Simulation summary

* α-BaZrP2O8 in C2/m, monoclinic: DD-r2SCANH theoretical largest Eg near the Fermi energy 8.275 eV, theoretical HOMO-LUMO gap 8.275 eV
* ErCo2Si2 in I4/mmm, (100) surface, 7.6 Å film: GGA-PBEsol work function 4.16 eV
* Co1 Ge1 Nb1(11-20) slab in P63mc, hexagonal, 4.0 Å thick film: GGA-PBEsol work function 4.58 eV
* Co1 Fe9 Mn2 in P-6m2, hexagonal: SevenNet-l3i5 (machine-learned potential) (remark: not the ground state) E_form -0.08 eV atom⁻¹
* Co2FeAl in Fm-3m, Ir substituting for Co, 1 in 16: LDA (remark: doubtful: it includes the strain energy of another functional's geometry) substitutional energy -0.01 eV
* Pd1 Pt3 W2 in Pmm2, orthorhombic: r²SCAN a-axis length 2.772 angstrom, unit cell dimension b 3.947 angstrom, cell length c 8.272 angstrom, crystallographic density Dx 19.44 g/cc, avg. NN distance rNN 2.723 angstrom, shortest interatomic distance 2.692 angstrom
* Pb3O4 in Pbam, (100) surface, 17.0 Å film: GGA-PBEsol electron affinity (EA) 4.88 eV
* Ag4 Rb2 S3 in C2/m, monoclinic: r²SCAN a-axis length 18.09 angstrom, unit cell dimension b 4.298 angstrom, cell length c 11.86 angstrom; vs expt.: a = 17.88, b = 4.331, c = 11.849 Å (powder, Guinier X-ray diffraction, on the paper's own axes)
* Al2 Ga1 N5 Sc2 in R-3m, rhombohedral, C atom occupying a N lattice site (next to 3 Ga and 3 Sc), 20% C-doped: optB88-vdW theoretical HOMO-LUMO gap 0.000 eV
* Ge8 Ni5 Pd2 Pt1 in Pm, monoclinic: GGA-PBEsol density of states N(E) averaged over approximately EF ± 0.4 eV 0.311 states/eV per atom
* Pd3Cu in P63/mmc, (0001) surface, 8.9 Å film: rMS-RPBEl density of states N(E) averaged over approximately EF ± 0.2 eV 1.151 states/eV per atom
* Al1 Mn1 S4 Y1 in Imma, orthorhombic, Ga atom occupying an Al lattice site, 1 of 4 replaced: HSE12 (remark: not the ground state) theoretical largest Eg near the Fermi energy 1.198 eV, theoretical HOMO-LUMO gap 1.198 eV, total magnetization of the cell 20 μB, highest spin moment of any atom 4.615 μB
* Ge4Sb2Te7 in R-3m, Cl substituting for Te (site 4 of 4), 1 in 28: rVV10 (remark: doubtful) substitutional energy -0.62 eV
* Au2 Ba1 Mg1 Zn1, (100)-oriented film, approximately 9 Å thick, with Ag on the outermost Au sites: r²SCAN work function 3.28 eV
* MgSc3In2, (110) film, about 8 Å thick, with Al for the outermost In: HSE theoretical energy band gap 0.00 eV
* F1 P1 Ru1 Sr1(100) slab in P4/nmm, tetragonal, 6.0 Å thick film: PBEsol+DMFT largest long-lived d-shell local moment in the paramagnetic state 0.167 μB, max. instantaneous d moment 1.432 μB, ratio of the quasiparticle effective mass to the band mass 1.166